First-principles data

GaIn₂N₅Sc₂ in No. 8 | DFT (PBE) | calculated largest energy gap near the Fermi level 1.678 eV | calculated occupied-unoccupied gap 1.678 eV
Al₈S₃SeTe₄, sheet | DFT (PBEsol) | calculated largest energy gap near the Fermi level 1.022 eV | calculated occupied-unoccupied gap 1.022 eV
lithium tetraselenophosphate in No. 121, point defect Pb_Li (site 2 of 2), sublattice concentration 1/12 | DFT (PBE) | calculated largest energy gap near the Fermi level 0.812 eV | calculated occupied-unoccupied gap 0.000 eV
ordered FeSi₀.₇₅Ge₀.₂₅ in No. 146 | r2SCAN meta-GGA (remark: doubtful: a missing or small moment may come from starting with too little spin, or none) | calculated largest energy gap near the Fermi level 0.296 eV | calculated occupied-unoccupied gap 0.296 eV
MoS₂Se₂W in No. 156 | HSE06@PBE | calculated largest energy gap near the Fermi level 1.198 eV | calculated occupied-unoccupied gap 1.198 eV; vs expt.: MoS2Se2W (alloy, P63/mmc): optical gap = 1.74 eV (nanostructure, UV-Vis absorbance)
LiGaS2 in I-42d | HSE06@PBE | calculated largest energy gap near the Fermi level 3.838 eV | calculated occupied-unoccupied gap 3.838 eV; vs expt.: LiGaS2 (Pna21): optical gap = 4.02 eV (at 80 K, from a Tauc plot of absorption, on a single crystal)
Zn5S3Se2 in Cm, neutral Zn vacancy (site 4 of 5), 30-atom cell | DFT (PBEsol) | calculated largest energy gap near the Fermi level 1.566 eV | calculated occupied-unoccupied gap 0.000 eV
AlGaInN₃ in No. 156 | PBEsol0 | calculated largest energy gap near the Fermi level 2.641 eV | calculated occupied-unoccupied gap 2.641 eV